ordered InTe0.5Se0.25S0.25 (P3m1), +1% uniaxial strain along [11-20] | PBE+D3(BJ) | lattice constant a: 4.149 Å | lattice constant c: 16.65 Å | density: 5.490 g/cm³ | mean distance to the nearest neighbour: 2.715 Å | shortest distance from Te to its first shell of neighbours: 2.811 Å | longest distance from Te to its first shell of neighbours: 2.817 Å
GeBiSbTe4 (R3m), +1.6% uniaxial strain along [1-100] | rev-vdW-DF2 | lattice constant a: 4.368 Å | lattice constant c: 39.90 Å | density: 6.979 g/cm³ | mean distance to the nearest neighbour: 3.015 Å | shortest distance from Ge to its first shell of neighbours: 2.897 Å | longest distance from Ge to its first shell of neighbours: 3.095 Å
SnCO4 (C2), at 7.5 GPa | GGA-PBEsol | lattice constant a: 6.272 Å | lattice constant b: 5.272 Å | lattice constant c: 7.187 Å | density: 5.455 g/cm³ | mean distance to the nearest neighbour: 1.596 Å
Zr3C2 (R3m) | GGA-PBE | lattice constant a: 3.348 Å | lattice constant c: 24.40 Å | density: 6.261 g/cm³ | mean distance to the nearest neighbour: 2.279 Å
CeYCo6B4 (P6/mmm) | GGA-PBEsol | lattice constant a: 4.956 Å | lattice constant c: 5.980 Å | density: 8.171 g/cm³ | mean distance to the nearest neighbour: 2.201 Å | shortest distance from Y to its first shell of neighbours: 2.861 Å | longest distance from Y to its first shell of neighbours: 2.990 Å
Co3NiSi8 (Cmmm) | GGA-PBE | lattice constant a: 7.602 Å | lattice constant b: 10.74 Å | lattice constant c: 3.790 Å | density: 4.939 g/cm³ | mean distance to the nearest neighbour: 2.314 Å | shortest distance from Co to its first shell of neighbours: 2.308 Å
LaScNiO4 (I4mm), at 2 GPa | GGA-PBEsol | lattice constant a: 3.663 Å | lattice constant c: 11.98 Å | density: 6.335 g/cm³ | mean distance to the nearest neighbour: 1.971 Å | shortest distance from Sc to its first shell of neighbours: 2.028 Å | longest distance from Sc to its first shell of neighbours: 2.028 Å
Hf6Ni7Ga8Al8 (Fm-3m) | GGA-PBE | lattice constant a: 12.05 Å
ordered WSe0.5Te1.5 (P3m1), P3m1 order with 7% unlike pairs | rev-vdW-DF2 | lattice constant a: 3.475 Å | lattice constant c: 13.86 Å | density: 9.502 g/cm³ | mean distance to the nearest neighbour: 2.677 Å
TiCoNi2Al2 (Amm2), +1.6% uniaxial strain along [010] | r²SCAN | lattice constant a: 4.069 Å | lattice constant b: 4.114 Å | lattice constant c: 8.890 Å | density: 6.207 g/cm³ | mean distance to the nearest neighbour: 2.421 Å | shortest distance from Ti to its first shell of neighbours: 2.472 Å
ordered BiIn0.5Ga0.5O3 (P-6m2) | GGA-PBEsol | lattice constant a: 3.675 Å | lattice constant c: 12.27 Å | density: 8.082 g/cm³ | mean distance to the nearest neighbour: 2.092 Å | shortest distance from In to its first shell of neighbours: 2.121 Å | longest distance from In to its first shell of neighbours: 2.122 Å
Nb7V (P2/m), +2.4% uniaxial strain along [010] | GGA-PBEsol | lattice constant a: 2.789 Å | lattice constant b: 9.314 Å | lattice constant c: 5.331 Å | density: 8.567 g/cm³ | mean distance to the nearest neighbour: 2.743 Å | shortest distance from Nb to its first shell of neighbours: 2.725 Å
ordered Ba0.5Sr0.5ZrO3 (P4/mmm) | LDA | lattice constant a: 4.112 Å | lattice constant c: 8.221 Å | density: 6.015 g/cm³ | mean distance to the nearest neighbour: 2.216 Å | shortest distance from Zr to its first shell of neighbours: 2.027 Å | longest distance from Zr to its first shell of neighbours: 2.083 Å
ordered MgBr1.5Cl0.5, nanosheet | r²SCAN | lattice constant a: 3.763 Å | lattice constant b: 6.464 Å | mean distance to the nearest neighbour: 2.589 Å | height between the outermost atoms: 3.865 Å
CoPdNi2Si8 (Cm), +0.8% biaxial strain in the (001) plane | r²SCAN | lattice constant a: 12.88 Å | lattice constant b: 3.857 Å | lattice constant c: 6.653 Å | density: 5.178 g/cm³ | mean distance to the nearest neighbour: 2.322 Å | shortest distance from Pd to its first shell of neighbours: 2.434 Å
YPt2Si2 (I4/mmm) | GGA-PBE | lattice constant a: 4.191 Å | lattice constant c: 9.879 Å | density: 10.24 g/cm³ | mean distance to the nearest neighbour: 2.558 Å
Ta2ZnSn (Pmmm), +1.6% biaxial strain in the (001) plane | GGA-PBE | lattice constant a: 2.962 Å | lattice constant b: 4.395 Å | lattice constant c: 5.718 Å | density: 12.18 g/cm³ | mean distance to the nearest neighbour: 2.817 Å | shortest distance from Ta to its first shell of neighbours: 2.774 Å
FeB-type hafnium monosilicide | r²SCAN | lattice constant a: 6.862 Å | lattice constant b: 3.770 Å | lattice constant c: 5.221 Å | density: 10.16 g/cm³ | mean distance to the nearest neighbour: 2.575 Å | shortest distance from Hf to its first shell of neighbours: 2.700 Å [lab value: a = 6.889, b = 3.772, c = 5.223 Å (diffraction, on the paper's own axes), density 10.27 g/cm³ (FeB type)]
sodium germanate (Cmc21), at 15 GPa | r²SCAN | lattice constant a: 10.72 Å | lattice constant b: 5.749 Å | lattice constant c: 4.486 Å | density: 4.003 g/cm³ | mean distance to the nearest neighbour: 1.859 Å | shortest distance from Ge to its first shell of neighbours: 1.698 Å [lab value: Na2GeO3 (Cmc21): a = 10.845, b = 6.224, c = 4.918 Å (diffraction, on the paper's own axes); Na2GeO3 (Cmc21) at ambient pressure: density 3.31 g/cm³ (295 K)]
anatase TiO2 (I41/amd), -1% biaxial strain in the (110) plane | GGA-PBEsol | lattice constant a: 3.775 Å | lattice constant c: 9.468 Å | density: 3.932 g/cm³ | mean distance to the nearest neighbour: 1.928 Å | shortest distance from Ti to its first shell of neighbours: 1.928 Å | longest distance from Ti to its first shell of neighbours: 1.977 Å [lab value: unstrained TiO2 (anatase, I41/amd): a = 3.776, c = 9.486 Å, density 3.89 g/cm³]
wurtzite indium arsenide (P63mc) | GGA-PBEsol | lattice constant a: 4.298 Å | lattice constant c: 7.063 Å | density: 5.578 g/cm³ | mean distance to the nearest neighbour: 2.635 Å | shortest distance from As to its first shell of neighbours: 2.635 Å | longest distance from As to its first shell of neighbours: 2.644 Å [lab value: a = 4.274 Å (wurtzite); InAs (zincblende, F-43m): density 5.667 g/cm³]
cadmium pyroborate (P-1), +1.5% biaxial strain in the (010) plane | GGA-PBE | lattice constant a: 3.578 Å | lattice constant b: 6.371 Å | lattice constant c: 10.22 Å | density: 4.852 g/cm³ | mean distance to the nearest neighbour: 1.570 Å | shortest distance from Cd to its first shell of neighbours: 2.249 Å [lab value: Cd2B2O5 (P-1): a = 3.449, b = 6.36, c = 9.95 Å (X-ray structure determination, on the paper's own axes)]
sodium hexafluorophosphate (Fm-3m) | GGA-PBEsol | lattice constant a: 7.818 Å | density: 2.335 g/cm³ | mean distance to the nearest neighbour: 1.708 Å [lab value: a = 7.614 Å (single crystal, single-crystal X-ray diffraction), density 2.369 g/cm³ (298 K)]
K2V2O5F2 (C2/c) | PBE+U | lattice constant a: 13.62 Å | lattice constant b: 7.782 Å | lattice constant c: 7.555 Å | β of the conventional cell: 90.50 °